First-principles data

Task: estimate the DFT (PBEsol) result for Sr3SSe2 [P-3m1, trigonal].
Answer: energy of formation -2.12 eV/atom

Task: estimate the DFT (LDA) result for eta-carbide-type Ti4Cu2O (remark: doubtful: it includes the strain energy of another functional's geometry).
Answer: energy of formation -1.04 eV/atom

Task: estimate the hybrid DFT (HSE06) result for Au7Ag2 [P-31m, trigonal] (remark: doubtful: it includes the strain energy of another functional's geometry).
Answer: energy of formation -0.03 eV/atom

Task: estimate the DFT (PBEsol) result for Mg2ZnCdS4 [Cm, monoclinic].
Answer: energy of formation -1.06 eV/atom

Q: What does DFT (r2SCAN) give for black orthorhombic caesium lead triiodide?
A: The energy of formation is -1.35 eV/atom.
When it is measured, the formation enthalpy is -538.9 kJ/mol (solution calorimetry in DMSO).

Q: What does r2SCAN+SOC give for BaCa2Sn [Cmcm, orthorhombic]?
A: The energy of formation is -0.55 eV/atom.

Q: What does MACE-MPA-0 (machine-learned potential) give for Sc5Ni4Zn [P4/mmm]?
A: The energy of formation is -0.48 eV/atom.

Q: What does SevenNet-0 (machine-learned potential) give for Rb2PdO2 [Immm, orthorhombic]?
A: The energy of formation is -0.95 eV/atom.

Task: estimate the PET-MAD-S 1.6 (machine-learned potential) result for HfTa2Nb2 [R-3m].
Answer: energy of formation 0.01 eV/atom

Q: What does HSE06+D3(BJ) give for Ta3CSe3 [R-3, rhombohedral] (remark: doubtful: it includes the strain energy of another functional's geometry)?
A: The energy of formation is -0.82 eV/atom.

Q: What does DFT (r2SCAN) give for ordered Sn0.75Ge0.25O2 [Immm, orthorhombic]?
A: The energy of formation is -1.86 eV/atom.

Q: What does DFT (PBEsol) give for CuNb2O6 [P-1] (remark: not the ground state)?
A: The energy of formation is -2.19 eV/atom.

Q: What does DFT (r2SCAN) give for PbCGe2Si6 [Cm, monoclinic]?
A: The energy of formation is 0.26 eV/atom.

Task: estimate the PET-OMat-S (machine-learned potential) result for ZrTa5NiGe2 [Amm2, orthorhombic].
Answer: energy of formation -0.28 eV/atom

Q: What does DFT (r2SCAN) give for In3S4 [Fd-3m]?
A: The energy of formation is -0.70 eV/atom.

Task: estimate the LAK result for Sc4Sb3S [Cmmm, orthorhombic] (remark: doubtful: it includes the strain energy of another functional's geometry).
Answer: energy of formation -1.13 eV/atom

Q: What does r2SCAN+SOC give for Sc2AuGa3 [P3m1, trigonal] (remark: doubtful: it includes the strain energy of another functional's geometry)?
A: The energy of formation is -0.76 eV/atom.

Q: What does rev-vdW-DF2 give for AuSb2F12 [P-1, triclinic]?
A: The energy of formation is -1.99 eV/atom.

Q: What does SevenNet-l3i5+D3(BJ) (machine-learned potential) give for ZrSn2S2Se4 [C2/m, monoclinic]?
A: The energy of formation is -0.73 eV/atom.

Q: What does WC give for YWN3 [Cmcm, orthorhombic] (remark: doubtful: it includes the strain energy of another functional's geometry)?
A: The energy of formation is -1.34 eV/atom.

Q: What does DFT (PBEsol) give for Y5Rh2O12 [C2/m, monoclinic]?
A: The energy of formation is -2.70 eV/atom.

Task: estimate the r2SCAN-L result for Hf2Nb3C2N3 [C2/m, monoclinic] (remark: doubtful: it includes the strain energy of another functional's geometry).
Answer: energy of formation -1.22 eV/atom

Q: What does GAM give for SrSiBi2O8 [P-3, trigonal]?
A: The energy of formation is -1.24 eV/atom.

Task: estimate the DFT (PBEsol) result for Ta2Co3Cu3 [Cm, monoclinic].
Answer: energy of formation -0.08 eV/atom